Calculated properties

Calculations on ordered In0.75Ga0.25N (Pm) with PBE yield an a-axis lattice constant of 5.658 Å, a lattice constant b of 3.484 Å, a c-axis length of 6.065 Å, a ρ_calc of 6.531 g/cm3, an average nearest-neighbour interatomic distance of 2.075 Å and an angle between the a and c axes of the conventional cell of 90.07 °.
With PBEsol, we obtain for silver copper sulfide (AgCuS) (P4/nmm) (P = 12 GPa) (remark: doubtful) a mean density of states in a window of roughly ±0.2 eV centred on EF of 0.071 states/eV per atom.
Calculations on CdCuF3 (P2/m) with PBE yield a mean atomic volume of 17.4 A^3/atom.
Calculations on ordered Sc0.5In0.5N (R-3m) with r2SCAN yield a theoretical band gap Eg of 2.31 eV.
Calculations on Co3NiSi8 (Cmmm) with TPSS yield a mean density of states in a window of roughly ±0.4 eV centred on EF of 0.276 states/eV per atom.
With PBE+D3(BJ), we obtain for ScB3N4 (P-6m2) a ρ_calc of 2.535 g/cm3, an average nearest-neighbour interatomic distance of 1.657 Å, an a-axis lattice constant of 2.870 Å, a c-axis length of 12.25 Å and a mean Sc-site bond distance (CN = 3) of 1.657 Å.
Calculations on ScZrCo4 (F-43m) with PBE yield a mean density of states in a window of roughly ±0.2 eV centred on EF of 1.055 states/eV per atom.
With PBE, we obtain for Pb2Sn2SeSTe2 (Pm) (+0.5% biaxial strain in the (001) plane) (remark: doubtful: the gap is so narrow that the bands may be inverted) a me* of 0.13 m0.
Calculations on Y3ReB7 (Cmcm) (-1.6% biaxial strain in the (001) plane) with PET-OMat-S (machine-learned potential) yield a mean atomic volume of 11.6 A^3/atom. In experiments on unstrained Y3ReB7 (Cmcm), the volume is 11.98 Å³/atom (diffraction).
With PBEsol, we obtain for hexagonal Pd2Ge (P-62m) ((0001)-plane biaxial strain: +3%, cell clamped out of plane) an average nearest-neighbour interatomic distance of 2.575 Å, a shortest bond length from Ge to its first coordination sphere of 2.527 Å and a distance from Ge to its farthest first-shell neighbor of 2.737 Å.
With PBE+D3(BJ), we obtain for MoReSe4 (P-6m2) (at 1 GPa) a mean density of states in a window of roughly ±0.2 eV centred on EF of 0.532 states/eV per atom.
Calculations on In5ScN6 (P31m) with WC yield a me* of 0.13 m0.
With PBEsol, we obtain for lithium indium oxide (LiInO2) (P6_3/mmc) a formation energy from the elements of -1.70 eV/atom.
Calculations on ordered AlP0.5Sb0.5 (R3m) (uniaxial [0001] strain of -2%) with PBE yield an a-axis lattice constant of 4.159 Å, a c-axis length of 19.99 Å, a ρ_calc of 3.439 g/cm3, an average nearest-neighbour interatomic distance of 2.455 Å, a shortest bond length from Sb to its first coordination sphere of 2.602 Å and a distance from Sb to its farthest first-shell neighbor of 2.649 Å.
Calculations on rhombohedral Sb (R-3m) with PBE (remark: doubtful) yield a mean density of states in a window of roughly ±0.2 eV centred on EF of 0.071 states/eV per atom.
With r2SCAN, we obtain for ordered InGa0.5Al0.5S3 (P-6m2) a me* of 0.15 m0.